{"compound": "As₆BaCa₅", "space_group": "Amm2", "method": "DFT (PBEsol)", "volume [Å^3/atom]": 27}
{"compound": "iron", "space_group": "Fm3̄m", "method": "PET-OMat-S (machine-learned potential)", "volume [Å^3/atom]": 10, "measured": "volume 11.58 Å³/atom (diffraction)"}
{"compound": "TiNi2Si6", "space_group": "P-3m1", "method": "DFT (r2SCAN)", "volume [Å^3/atom]": 14}
{"compound": "Ag₄As₃Ba₂Bi", "space_group": "P4̄m2", "method": "DFT (PBEsol)", "volume [Å^3/atom]": 24}
{"compound": "AlGa₂P₂Sb", "space_group": "Cm", "method": "hybrid DFT (HSE06)", "volume [Å^3/atom]": 23}
{"compound": "As₄Ni₂Sr₂TaTi", "space_group": "C222", "method": "MACE-MPA-0 (machine-learned potential)", "volume [Å^3/atom]": 21}
{"compound": "CdMg₄Te₅", "space_group": "R3m", "method": "hybrid DFT (HSE06)", "volume [Å^3/atom]": 34}
{"compound": "Al₃Co₂IrRh₃Ti₃", "space_group": "Imm2", "method": "MACE-MPA-0 (machine-learned potential)", "remark": "doubtful: it relaxed to a cell whose proportions differ from the given one's by over 8%", "volume [Å^3/atom]": 14}
{"compound": "Ga2PAs", "space_group": "Pmc21", "method": "hybrid DFT (HSE06)", "volume [Å^3/atom]": 22}
{"compound": "Cd₃Hg₂STe₄", "space_group": "P1", "method": "hybrid DFT (HSE06)", "volume [Å^3/atom]": 33}
{"compound": "magnesium hafnate", "space_group": "R3̄", "method": "SCAN", "volume [Å^3/atom]": 11}
{"compound": "Al₃GaS₆", "space_group": "Cm", "method": "vdW-DF2", "volume [Å^3/atom]": 26}
{"compound": "titanium disulfide", "space_group": "C2/m", "method": "rVV10", "volume [Å^3/atom]": 20, "measured": "TiS2 (P-3m1): volume 18.96 Å³/atom (diffraction)"}
{"compound": "Ba₄GeP₄Sn", "space_group": "P2₁", "method": "DFT (r2SCAN)", "volume [Å^3/atom]": 31}
{"compound": "Hf₂N₄TiZr", "space_group": "R3̄m", "method": "DFT (r2SCAN)", "volume [Å^3/atom]": 11}
{"compound": "AgMgZr", "space_group": "P4/nmm", "method": "EAM (force field)", "remark": "doubtful: it relaxed to a cell whose proportions differ from the given one's by over 8%", "volume [Å^3/atom]": 21}
{"compound": "CsAsF4", "space_group": "C2", "method": "WC", "volume [Å^3/atom]": 21, "measured": "CsAsF4 (P21): volume 21.10 Å³/atom (diffraction)"}
{"compound": "diphosphorus triselenide", "space_group": "P2₁/c", "method": "r2SCAN+D3(BJ)", "volume [Å^3/atom]": 25}
{"compound": "AgAuIn₄", "space_group": "I422", "method": "DFT-LDA", "volume [Å^3/atom]": 21}
{"compound": "Ag₂GeHgSTe₃", "space_group": "P1", "method": "DFT (r2SCAN)", "volume [Å^3/atom]": 30}
{"compound": "chalcopyrite As₂BeGe", "method": "hybrid DFT (HSE06)", "volume [Å^3/atom]": 20}
{"compound": "Na3Ba3AsSb2", "space_group": "P-62m", "method": "DFT (PBEsol)", "volume [Å^3/atom]": 33}
{"compound": "RuRh3", "space_group": "I4/mmm", "method": "PET-OMAD-S (machine-learned potential)", "volume [Å^3/atom]": 13}
{"compound": "CdCo₂Si", "space_group": "Cmmm", "method": "SevenNet-0 (machine-learned potential)", "volume [Å^3/atom]": 13}
{"compound": "BaZn2Al5", "space_group": "Immm", "method": "DFT (PBEsol)", "volume [Å^3/atom]": 20}
{"compound": "SnBiSe3", "space_group": "R-3", "method": "optB88-vdW", "volume [Å^3/atom]": 30}
{"compound": "S₆SnTaTi", "space_group": "Cm", "method": "r2SCAN+rVV10+SOC", "volume [Å^3/atom]": 21}
{"compound": "AgAlO₈Se₂", "space_group": "C2/m", "method": "DFT (PBEsol)", "volume [Å^3/atom]": 13}
{"compound": "Ba₃C₃IrN₃", "space_group": "P6₃/m", "method": "DFT (r2SCAN)", "volume [Å^3/atom]": 22}
{"compound": "Cd₄S₃Te", "space_group": "Cm", "method": "DFT (r2SCAN)", "volume [Å^3/atom]": 28}
{"compound": "Ta3NbCr3", "space_group": "P-6m2", "method": "PET-OMat-S (machine-learned potential)", "volume [Å^3/atom]": 16}
{"compound": "double perovskite In₂MnNiO₆", "method": "SevenNet-0 (machine-learned potential)", "volume [Å^3/atom]": 11}